First-principles data

HSE06+D3(BJ)-ATM run on orthorhombic ordered Mg0.75Zn0.25O in Cmmm finished: calculated band-gap energy = 5.25 eV
DFT-PBEsol run on tetragonal ordered Hf0.5Zr0.5S2 in P-4m2 (remark: without LO-TO splitting) finished: ω_max(Γ) = 375 cm^-1
DFT-HSE06 run on hexagonal ordered ScGa0.5Al0.5O3 in P-6m2, P = 16 GPa finished: calculated band-gap energy = 5.73 eV
DFT-r2SCAN run on trigonal NiAl2 in P-3m1, (0001) plane strained biaxially by +0.5% finished: relative change in the (0001) interplanar spacing = -0.164 %
DFT-PBEsol run on RhCo in P-6m2 finished: cell length a = 2.619 Å, lattice parameter c = 4.132 Å, crystallographic density Dx = 10.95 g cm⁻³, avg. NN distance rNN = 2.560 Å
DFT-r2SCAN run on trigonal LuInGa2O6 in P-3m1 finished: elastic modulus C13 = 149.4 GPa, elastic modulus C33 = 284.9 GPa, elastic modulus C44 = 108.4 GPa, Poisson's ratio (Voigt–Reuss–Hill average) = 0.312, longitudinal wave velocity of the polycrystalline aggregate = 6.404 km/s, transverse sound velocity vt of the polycrystalline aggregate = 3.346 km/s
PBE+D3(BJ) run on MgSn3O4 in P4mm, at 2 GPa finished: calculated direct gap Eg,dir = 1.847 eV
DFT-PBE run on orthorhombic ordered Hf0.5Ti0.5Si2 in Amm2, under uniaxial strain of +0.75% in the [100] direction finished: DOS within ~0.2 eV of EF = 0.238 states/eV per atom, strain energy Es = 0.618 meV atom⁻¹, uniaxial stress (+ tensile, − compressive) = 1.798 GPa
Stillinger-Weber (force field) run on CdHg2ZnTe4 in Pmm2 finished: G_VRH = 16.98 GPa, VRH-averaged elastic modulus E = 45.23 GPa, Poisson's ratio (Voigt–Reuss–Hill average) = 0.332, longitudinal wave velocity of the polycrystalline aggregate = 3.105 km/s, transverse sound velocity vt of the polycrystalline aggregate = 1.559 km/s, Debye characteristic temperature from elastic data = 163.3 K
DFT-PBEsol run on cubic CuPt7 in Fm-3m finished: DOS within ~0.2 eV of EF = 1.173 states/eV per atom
MACE-MPA-0 (machine-learned potential) run on TiS2 in I-42d finished: B0 = 13 GPa [experiment: TiS2 (P-3m1): bulk modulus 45.9 GPa (by x-ray diffraction under pressure)]
GW (G0W0@PBE) run on B2NP in P3m1, +2% biaxial strain in the (11-20) plane finished: calculated direct gap Eg,dir = 1.535 eV
GW (G0W0@LDA) run on cubic CsBaI3 in Pm-3m finished: calculated band-gap energy = 5.26 eV
PET-MAD-S 1.6 (machine-learned potential) run on Ti4V3MoN4 in Pmm2, +1.5% biaxial strain in the (010) plane finished: volume per atom = 12.0 Å3/atom
DFT-PBE run on monoclinic NbVW2 in P2/m, P2/m site ordering, fraction of unlike pairs = 50% finished: DOS within ~0.4 eV of EF = 0.786 states/eV per atom
DFT (LDA) run on HfZrTi2Se8 in C222 finished: calculated band-gap energy = 0.00 eV
DFT-PBEsol run on MoSeTe, 2D form, +1.5% equibiaxial in-plane strain (remark: doubtful) finished: ionization potential (IP) = 5.01 eV
PET-OMat-S (machine-learned potential) run on InGa2As3 in Imm2 finished: G_VRH = 30.99 GPa, VRH-averaged elastic modulus E = 78.29 GPa, Poisson's ratio (Voigt–Reuss–Hill average) = 0.263, empirical-model Hv = 4.679 GPa, longitudinal wave velocity of the polycrystalline aggregate = 4.320 km/s, transverse sound velocity vt of the polycrystalline aggregate = 2.449 km/s
DFT-PBE run on In2AlAsSb2 in Imm2, at 4.5 GPa finished: volume per atom = 29.2 Å3/atom
DFT-PBEsol run on orthorhombic strontium selenogallate (SrGa2Se4) in Cccm, (010) plane strained biaxially by -1.2% (remark: doubtful) finished: hole eff. mass (directional harmonic avg.) = 0.352 m0
DFT-PBE run on ordered MoS0.5Se1.5, 2D form, +0.75% equibiaxial in-plane strain finished: calculated direct gap Eg,dir = 1.538 eV
DFT-r2SCAN run on trigonal Ni2CuSn in P3m1 finished: volume per atom = 13.0 Å3/atom [experiment: Ni2CuSn (Fm-3m): volume 13.05 Å³/atom (diffraction)]
MACE-MPA-0 (machine-learned potential) run on tetragonal Na2ZnPbO4 in I-4m2, P = 3 GPa finished: volume per atom = 12.1 Å3/atom
HSE06@PBE run on trigonal Ga2AlAs3 in P3m1, lattice parameters set to Ga2AlP3 values finished: calculated direct gap Eg,dir = 2.591 eV
DFT-PBE run on Mo2NbS5Se, sheet finished: formation energy per atom = -0.90 eV/atom
revPBE run on CoNiPI in P3m1 (remark: doubtful: it relaxed to a cell whose proportions differ from the given one's by over 8%) finished: DOS within ~0.2 eV of EF = 0.870 states/eV per atom, average electron speed at the Fermi level = 1.941 10⁵ m/s
r2SCAN+rVV10 run on hexagonal LaBaPI2 in P-6m2, P = 6 GPa (remark: doubtful: the gap is so narrow that the bands may be inverted) finished: electron band mass = 1.96 m0
DFT-PBEsol run on PtGe2 in Pnnm, -1% biaxial strain in the (001) plane finished: DOS within ~0.2 eV of EF = 0.366 states/eV per atom, strain energy Es = 2.744 meV atom⁻¹, mean in-plane stress (negative in compression) = -2.442 GPa
DFT-PBEsol run on zinc blende gallium nitride finished: volume per atom = 11.4 Å3/atom [experiment: GaN (P63mc): volume 11.52 Å³/atom (diffraction)]
PET-OMat-S (machine-learned potential) run on cubic HgMnAl4Se8 in F-43m (remark: not the ground state) finished: longitudinal wave velocity of the polycrystalline aggregate = 4.398 km/s, transverse sound velocity vt of the polycrystalline aggregate = 2.280 km/s, Debye characteristic temperature from elastic data = 266.9 K
DFT-r2SCAN run on orthorhombic Zr2WVO8 in Cmmm finished: cell length a = 6.720 Å, b lattice parameter = 6.797 Å, lattice parameter c = 6.327 Å, crystallographic density Dx = 6.265 g cm⁻³, avg. NN distance rNN = 1.977 Å, minimum distance from V to its nearest neighbors = 2.035 Å
DFT (LDA) run on orthorhombic ordered NbAs0.25P0.75 in Pmm2, (001) plane strained biaxially by +2% finished: DOS within ~0.2 eV of EF = 0.157 states/eV per atom